Calculated properties

crystal; symmetry; system; theory; remark; result; observed
CuCNS; P63mc; Cd substituting for Cu, 1 in 8; DFT (r2SCAN); -; "theoretical maximum gap around the Fermi energy 1.361 eV; theoretical E_LUMO − E_HOMO 0.000 eV"; undoped CuCNS (P63mc): band gap 3.6 eV
Al2Fe3; Fdd2, No. 43; (100) face, 8.6 Å slab; MEAM (force field); doubtful: the cells may differ in a second way, such as a distortion that only some of them made, so their differences needn't come from the stated change; γ_surf 1.61 J/m2; -
Pb5S4Se; I4/m; (001) surface, 11.9 Å film; DFT (PBEsol); -; γ_surf 0.23 J/m2; -
CuSb2Sn; I-42d, No. 122; -; PET-OMAD-S (machine-learned potential); -; "elastic stiffness constant C44 8.52 GPa; ν (Hill average) 0.447"; -
NpS2; P4/nmm, No. 129; (001) face, 7.5 Å slab; DFT (r2SCAN); -; γ_surf 0.54 J/m2; -
NbNi7; P-6m2, No. 187; -; DFT (r2SCAN); -; "unit cell dimension a 5.049 Å; lattice parameter c 4.076 Å"; -
SrAgCu; I-4m2; (100) surface, 4.3 Å film; DFT (r2SCAN); doubtful; average DOS within approximately ±0.2 eV of the Fermi level 0.330 states/eV per atom; -
Au2MgY; P63/mmc, No. 194; (10-10) face, 4.0 Å slab; r²SCAN+SOC; -; average DOS within approximately ±0.2 eV of the Fermi level 0.633 states/eV per atom; -
BaInRh2; R-3m, No. 166; (11-20) face, 4.6 Å slab; vdW-DF-C09; doubtful: it includes the strain energy of another functional's geometry; γ_surf 1.22 J/m2; -
O6RuSr2Tl; C2/m, No. 12; barium substitutional on strontium (Ba_Sr), site fraction 1/6; HISS; not the ground state; "theoretical maximum gap around the Fermi energy 2.703 eV; theoretical E_LUMO − E_HOMO 2.703 eV; total spin magnetic moment of the cell 9 μ_B; maximum spin magnetic moment on a single atom 1.948 μ_B"; -
BaSrAu4; Immm; (100) surface, 7.1 Å film; DFT (r2SCAN); -; electron work function 3.20 eV; -
Ga3LaZn; I4mm, No. 107; lithium substitutional on gallium (Li_Ga) (5-fold site), site fraction 1/15; HSE03; -; average DOS within approximately ±0.4 eV of the Fermi level 0.255 states/eV per atom; -
NbNi2Si2; I4/mmm, No. 139; -; vdW-DF-cx; -; average DOS within approximately ±0.4 eV of the Fermi level 0.589 states/eV per atom; -
S4TaW; Pmmn, No. 59; niobium substitutional on tantalum (Nb_Ta), site fraction 1/4; DFT (LDA); -; average DOS within approximately ±0.4 eV of the Fermi level 0.469 states/eV per atom; -
AsB3PSb; Cm, No. 8; neutral antimony vacancy defect (v_Sb), 36-atom host supercell, chemical potentials taken from the elemental phases; DFT (LDA); doubtful: it includes the strain energy of another functional's geometry; defect formation enthalpy ΔHf 4.72 eV; -
CdO3Zn2; Cmc21, No. 36; -; DFT (PBEsol); -; volume 13.0 A^3/atom; -
SSn; P212121, No. 19; (001) face, 19.4 Å slab; DFT (r2SCAN); doubtful: it includes the strain energy of another functional's geometry; γ_surf 0.25 J/m2; -
AlInSrTe4; P4/nbm, No. 125; (100) face, 4.1 Å slab; hybrid DFT (HSE06); -; theoretical band gap 2.49 eV; -
FeN6Ti5; C2/m, No. 12; neutral iron-on-titanium antisite (Fe_Ti) (site 3 of 3), 36-site supercell; DFT (PBEsol); not the ground state; "average DOS within approximately ±0.4 eV of the Fermi level 0.479 states/eV per atom; spin polarization P close to the Fermi level -4.83 %; total spin magnetic moment of the cell 13.44 μ_B; maximum spin magnetic moment on a single atom 3.039 μ_B"; -
Sb4Ti; Cmmm, No. 65; -; rMS-RPBEl; -; formation energy from the elements -0.11 eV/atom; -
ordered Ge2SbTe2.5Se0.5; Pm, No. 6; -; hybrid DFT (HSE06); doubtful: it includes the strain energy of another functional's geometry; formation energy from the elements -0.02 eV/atom; -
MgCdO2; Pmmn; (010) surface, 4.5 Å film; DFT (PBEsol); -; conduction band minimum below the vacuum level 3.72 eV; -
ordered TaWS3.5Te0.5; P3m1, No. 156; -; rVV10; -; average DOS within approximately ±0.4 eV of the Fermi level 0.378 states/eV per atom; -
CrRu5Si4; P4/mmm, No. 123; (101) face, 8.5 Å slab; DFT (r2SCAN); "not the ground state; doubtful"; net magnetization 0.24 Bohr magnetons per atom; -